MnFe3B4 (Pm) (+2% biaxial strain in the (001) plane, other dimensions held) was studied in GGA-PBE, where its density of states within about 0.2 eV of the Fermi level equals 0.629 states/eV per atom, its spin polarisation near the Fermi level equals -63.70 % and its largest spin moment on one atom equals 1.737 μB.
Within SevenNet-0+D3(BJ) (machine-learned potential), lanthanum scandium aluminum oxide (LaScAl2O6) (#14) is found to have a shear modulus (Hill average) of 58.49 GPa and a Young's modulus (Hill average) of 151.2 GPa.
indium scandium oxide (InSc3O6) (#146) ((0001) biaxial strain, ε = +1%) was studied in GGA-PBE, where its strain normal to the (0001) plane equals -0.901 %.
Within GGA-PBE, CuBiS2 (Pnma) is found to have a hole mass (harmonic mean over directions) of 4.979 m_e.
Within mBJ, Sn3Si2GeS12 (#1) (remark: doubtful) is found to have a hole mass (harmonic mean over directions) of 2.586 m_e.
tetrataenite (FeNi) ([110]–[001] shear strain: +3.6%) was studied in GGA-PBEsol, where its lowest optical phonon at the zone centre (negative if imaginary) equals 206.9 cm⁻¹.
PbTaO3 (Pm-3m) was studied in LDA, where its formation energy equals -2.38 eV per atom.
Within HSE, InGaAl2Sb4 (P1) (P1 order with 50% unlike pairs) (remark: doubtful: it includes the strain energy of another functional's geometry) is found to have an energy relative to the Cm order with 46% unlike pairs of 0.674 meV/atom.
Pb2GeSi5 (Cmm2) was studied in PET-OMat-S (machine-learned potential), where its bulk modulus equals 56 GPa.
Within r2SCAN+D3(BJ), InAlP2 (F-43m) is found to have an energy relative to the P-4m2 order of 15.41 meV/atom.
KYTi2O6 (P4/mmm) (at 6 GPa) was studied in AM05, where its hole mass (harmonic mean over directions) equals 1.377 m_e.
Within r²SCAN, Hf6TiC7 (R-3m) is found to have a volume of 12.1 Å³ per atom.
Sb2GaAs3 (#119) (cell parameters taken from In2GaAs3) was studied in GGA-PBE, where its density of states within about 0.2 eV of the Fermi level equals 0.448 states/eV per atom.
the Mn-Fe compound MnFe3 (#123) ((110) biaxial strain, ε = -1%) was studied in GGA-PBE, where its lattice constant a equals 4.028 Å, its lattice constant c equals 2.774 Å, its density equals 8.211 g/cm³, its mean distance to the nearest neighbour equals 2.445 Å, its shortest distance from Fe to its first shell of neighbours equals 2.445 Å and its longest distance from Fe to its first shell of neighbours equals 2.445 Å.
A two-dimensional crystal of ordered GaSe0.5S0.5 (isotropic in-plane strain of +1%) was studied in HSE03 (remark: doubtful), where its ionization potential equals 6.56 eV.
Within GGA-PBE, HfSiO4 (#65) ((001) biaxial strain, ε = -1%) (remark: without LO-TO splitting) is found to have a highest zone-center phonon frequency of 852 cm⁻¹. In the lab, unstrained HfSiO4 (I41/amd) shows a highest zone-centre phonon of 1018 cm⁻¹ (Raman spectroscopy).